Within DFT-LDA, Ga₂Te₅ (I4/m, No. 87) is found to have a theoretical direct band gap of 0.993 eV. When Ga2Te5 (I4/m) is measured, the smallest direct gap is 1.36 eV (film, optical absorption corrected for scattering).